Simulation summary

Formula, Symmetry, Case, Functional, Result, lab value
rhombohedral LuYAl2O6, R32, under an applied pressure of 6 GPa, MS2, harmonic average of the effective mass of holes over crystal directions 0.908 m0, -
rhombohedral PtNiCu3, R3m, ε_biax = +3% in the (0001) plane, DFT (PBEsol), cell volume per atom 12.6 Å3/atom, -
hexagonal Y3CdAlS7, P63, ε_biax = +0.75% in the (0001) plane, PBE0@PBE, calculated band gap 4.02 eV, -
trigonal HfSSe, P3m1, -, PET-OMat-S+D3(BJ) (machine-learned potential), C44 15.12 GPa; isotropic Poisson ratio (VRH) 0.215, -
rock salt SnTe, -, ε_biax = -1.5% in the (001) plane, r2SCAN meta-GGA, calculated band gap 0.00 eV, "unstrained SnTe (NaCl type, Fm-3m): band gap 0.18 eV (300 K)"
trigonal B3AlIn2N6, P31m, -, SevenNet-l3i5 (machine-learned potential), softest optical mode frequency at q = 0 (negative if unstable) -353.4 cm^-1, -
orthorhombic NbWMo5, Fmm2, "ε_[001] = +0.8%, uniaxial", DFT (PBEsol), cell length a 3.141 Å; unit-cell parameter b 4.440 Å; c-axis lattice parameter 31.47 Å; ρ_calc 11.45 g/cm^3; average nearest-neighbor distance ⟨d_NN⟩ 2.715 Å; minimum first-shell coordination distance d_min of W 2.719 Å, -
hexagonal WSe3, P6/mmm, -, DFT (PBEsol), N(E) within ~0.4 eV of E_F 0.707 states/eV per atom; G_Hill 31.39 GPa; aggregate Young's modulus Y (VRH) 80.53 GPa; C11 127.6 GPa; C12 31.83 GPa; C13 18.62 GPa, -
rhombohedral ordered In0.5Ga0.5Se, R3m, under an applied pressure of 4 GPa, HSE06 hybrid DFT, calculated minimum direct band gap 1.343 eV, -
rhombohedral B2NP, R3m, -, DFT (PBEsol), cell volume per atom 8.7 Å3/atom, -
beta-TaNO, P21/c, +1% uniaxial strain along [100], DFT (PBE), cell length a 5.058 Å; unit-cell parameter b 5.054 Å; c-axis lattice parameter 5.219 Å; ρ_calc 10.67 g/cm^3; average nearest-neighbor distance ⟨d_NN⟩ 2.039 Å; minimum first-shell coordination distance d_min of O 2.026 Å, "TaNO (baddeleyite (monoclinic), P21/c): a = 4.967, b = 5.035, c = 5.183 Å (300 K, powder XRD, on the paper's own axes)"
hexagonal LiMg2, P63/mmc, -, DFT-LDA, relative energy vs. the P-3m1 polymorph -22.46 meV per atom, -
Pt8In2P, P4/mmm, -, DFT (PBE), N(E) within ~0.4 eV of E_F 0.399 states/eV per atom, -
monoclinic LiAsP3O10H, C2, -, DFT (PBE), calculated minimum direct band gap 4.518 eV, -
ZnSnO2, P4/nmm, -, PBE+D3(BJ), cell volume per atom 14.8 Å3/atom, -
orthorhombic TiVGe2Si2, F222, -, r2SCAN+rVV10, N(E) within ~0.2 eV of E_F 0.321 states/eV per atom, -